First-principles data

| crystal | space group | theory | formation enthalpy [eV atom⁻¹] | measured |
|---|---|---|---|---|
| PdOsP6 | No. 12 | r²SCAN | -0.45 | - |
| NiSbTe | No. 156 | PBE | -0.19 | - |
| Co4YB | No. 191 | PBE | -0.30 | - |
| TlHgPd3Se2 | No. 166 | r²SCAN | -0.36 | - |
| RbICl2 | No. 14 | r²SCAN+rVV10 | -1.32 | RbICl2 (Pnma): formation enthalpy = -491.3 kJ/mol (powder, reaction calorimetry with aqueous silver nitrate) |
| CaCN3H3 | No. 174 | r²SCAN+rVV10 | -0.64 | - |
| LiThCuP2 | Pnma | LDA | -0.91 | - |
| PbRbIBr2 | No. 127 | r²SCAN+rVV10 | -1.31 | - |
| CsRuIrAs2 | Cccm | r²SCAN | -0.58 | - |
| Li2Ca4Si2O9 | I-42m | r²SCAN | -3.07 | - |
| Laves phase Bi2Rb | - | r²SCAN+rVV10 | -0.38 | - |
| NaBP2O7 | No. 13 | r²SCAN+rVV10 | -2.44 | - |
| Mo3NiB3 | Cmcm | r²SCAN+rVV10 | -0.53 | - |
| NaSn2P2 | P-3m1 | r²SCAN+rVV10 | -0.22 | - |
| Ca3BaTe4 | No. 194 | r²SCAN+rVV10 | -1.94 | - |
| MnZrSi | No. 62 | PBE | -0.70 | - |